crystal, symmetry, system, method, remark, result, experimental value
MnP-type nickel monosilicide, "Pnma, orthorhombic", "(100) facet, 7.8 Å film", DFT (PBE), -, density of states within about 0.2 eV of the Fermi energy 0.561 states/eV per atom, -
L11 CoPt, "R-3m, rhombohedral", -, DFT (PBEsol), -, density of states within about 0.2 eV of the Fermi energy 1.036 states/eV per atom; ⟨vF⟩ 4.009 10⁵ m/s; spin polarization near the Fermi level -64.12 %; maximum site-projected spin moment 1.848 Bohr magnetons, "CoPt (P4/mmm): ordered moment 1.7 μB (for Co, on a powder)"
CoNi2, "P-3m1, trigonal", -, r2SCAN meta-GGA, -, density of states within about 0.2 eV of the Fermi energy 1.008 states/eV per atom; ⟨vF⟩ 3.582 10⁵ m/s; spin polarization near the Fermi level -73.05 %; maximum site-projected spin moment 1.898 Bohr magnetons, -
iridium ditelluride, "P-3m1, trigonal", "two-dimensional crystal, 3 layers", DFT-LDA, -, density of states within about 0.2 eV of the Fermi energy 0.683 states/eV per atom, -
IrNiSi2, "Pmc21, orthorhombic", -, DFT (PBE), "doubtful: the k-mesh, or the interpolation on it, may be too coarse", density of states within about 0.2 eV of the Fermi energy 0.339 states/eV per atom, -
NiPb3P4, "I-42m, tetragonal", "(100) facet, 8.9 Å film", r2SCAN meta-GGA, -, density of states within about 0.2 eV of the Fermi energy 0.400 states/eV per atom, -
CoPtSi2, "P21, monoclinic", "(001) facet, 4.7 Å film", DFT (PBEsol), -, density of states within about 0.2 eV of the Fermi energy 0.534 states/eV per atom, -
W2C, Pbcn, "(010) surface, 9.1 Å film", RPBE, -, density of states within about 0.2 eV of the Fermi energy 0.539 states/eV per atom, -
hcp palladium, -, "(10-10) facet, 9.4 Å film", DFT (PBE), "doubtful: the cells may differ in a second way, such as a distortion that only some of them made, so their differences needn't come from the stated change", density of states within about 0.2 eV of the Fermi energy 1.726 states/eV per atom, -
niobium(IV) selenide, "P63/mmc, hexagonal", "two-dimensional crystal, 2 layers", r2SCAN+rVV10, -, density of states within about 0.2 eV of the Fermi energy 0.874 states/eV per atom, -
TiNbC2, "R-3m, rhombohedral", "(11-20) facet, 7.7 Å film", DFT (PBEsol), -, density of states within about 0.2 eV of the Fermi energy 0.352 states/eV per atom, -
NiFe, "Pmma, orthorhombic", "(001) facet, 12.9 Å film", DFT (PBEsol), -, density of states within about 0.2 eV of the Fermi energy 0.820 states/eV per atom; spin polarization near the Fermi level -50.21 %; maximum site-projected spin moment 2.791 Bohr magnetons, -
NiPt, "R-3m, rhombohedral", "(11-20) facet, 5.3 Å film", DFT (PBEsol), -, density of states within about 0.2 eV of the Fermi energy 1.771 states/eV per atom; spin polarization near the Fermi level -69.85 %; maximum site-projected spin moment 0.935 Bohr magnetons, -
TiAu2, "I4/mmm, tetragonal", "(001) facet, 16.9 Å film", r2SCAN meta-GGA, -, density of states within about 0.2 eV of the Fermi energy 0.679 states/eV per atom; spin polarization near the Fermi level 27.98 %; maximum site-projected spin moment 0.716 Bohr magnetons, -
magnesium metal, "R-3m, rhombohedral", -, DFT (PBE), -, density of states within about 0.2 eV of the Fermi energy 0.394 states/eV per atom, -
CaNi2Si2, "I4/mmm, tetragonal", "(100) facet, 4.0 Å film", DFT-LDA, -, density of states within about 0.2 eV of the Fermi energy 0.802 states/eV per atom, -